DFT results

## CuGa2Te4 (I-42m), initially I-42m
HSE06 results
calculated bandgap energy: 0.00 eV

## LaY2Sc3O9 (Cm), cell parameters taken from LaY2Lu3O9
PBE0 results
calculated bandgap energy: 5.46 eV

## WSSe (P-6m2)
HSE06 results
calculated bandgap energy: 1.16 eV
expt.: WSSe (P3m1): optical gap 1.9 eV (film, 1 layer, 0 K, photoluminescence)

## CaYCo2Si (Imm2)
PBEsol results
calculated bandgap energy: 0.00 eV

## SrIn (Cmcm)
HSE06 results
calculated bandgap energy: 0.00 eV

## Sc2MnTeO8 (Cmmm), ferromagnetically ordered
TPSSh results
calculated bandgap energy: 1.79 eV

## Mg2Ta2O7 (Fd-3m)
DD-RSH-CAM results
calculated bandgap energy: 5.17 eV

## Ir2CoPdSi2 (P3m1), cell parameters taken from Ir2CoNiSi2
r2SCAN results
calculated bandgap energy: 0.00 eV

## PdIn2Br4Cl2 (I4/mmm), uniaxial ε_[001] = -1.5%, ε⊥ = 0
HSE06 results
calculated bandgap energy: 0.78 eV

## GaS (R-3m), uniaxial strain ∥ [11-20]: +1.2%
HSE06+D3 results
calculated bandgap energy: 2.43 eV
expt.: GaS (3-layer polytype, R-3m): band gap 2.55 eV (film, room-temperature photoluminescence)

## C14H8S2 (P21/c)
rVV10 results
calculated bandgap energy: 2.44 eV

## NbTaInC (P-3m1)
r2SCAN results
calculated bandgap energy: 0.00 eV

## ZrMo3S5Te3 (P3m1)
r2SCAN+D3(BJ) results
calculated bandgap energy: 0.00 eV

## SnSe2 (R-3m), uniaxial strain ∥ [11-20]: +3%
HSE06+D3 results
calculated bandgap energy: 0.97 eV
expt.: unstrained SnSe2 (P-3m1): band gap 1.02 eV

## Mg3Al3Si2TaO14 (P321)
HSE06 results
calculated bandgap energy: 6.06 eV

## CaYLi2Sn2 (P-3m1)
HSE06 results
calculated bandgap energy: 0.00 eV

## UTcC2 (Pnma), sheared by +4.5% between the [001] and [100] axes
optB86b-vdW results
calculated bandgap energy: 0.00 eV

## In3Ga3Se4Te2 (Cm)
HSE06+D3(BJ) results
calculated bandgap energy: 1.20 eV

## PdAuAl2 (P4/mmm)
r2SCAN results
calculated bandgap energy: 0.00 eV

## AgHF2 (P63/mmc)
HSE06 results
calculated bandgap energy: 3.73 eV

## VS2H (R3m)
PBEsol+DMFT results
calculated bandgap energy: 0.86 eV

## ScGe3 (P63/mmc)
LDA (VWN) results
calculated bandgap energy: 0.00 eV

## Mg5Y3 (I4/mmm)
HSE06 results
calculated bandgap energy: 0.00 eV

## NaAuF4 (P4/mmm)
HSE06 results
calculated bandgap energy: 0.00 eV

## Ti4Pt5Al (P4/mmm)
SG4 results
calculated bandgap energy: 0.00 eV

## IrSn2 (Fm-3m)
OFR2 results
calculated bandgap energy: 0.00 eV
expt.: band gap 0 eV (a metal, no gap)

## C10H8I2N2Pt (C2/c), at p = 2 GPa
optB88-vdW results
calculated bandgap energy: 1.46 eV

## TiSn3S7Te (P3m1)
SOGGA results
calculated bandgap energy: 0.00 eV

## C4H6 (C2/m), (001) biaxial strain, ε∥ = -2.25%, ε⊥ = 0
HSE06+D3(BJ) results
calculated bandgap energy: 6.09 eV

## AgAuSnO2 (C2/c)
WC results
calculated bandgap energy: 0.58 eV

## 6R-TaSe2, uniaxial strain ∥ [11-20]: -0.5%
r2SCAN+D3(BJ) results
calculated bandgap energy: 0.00 eV
expt.: unstrained TaSe2 (2H, P63/mmc): band gap 0 eV (a metal, no gap)

## MgZr3Pt2 (P4/mmm)
HSE12s results
calculated bandgap energy: 0.00 eV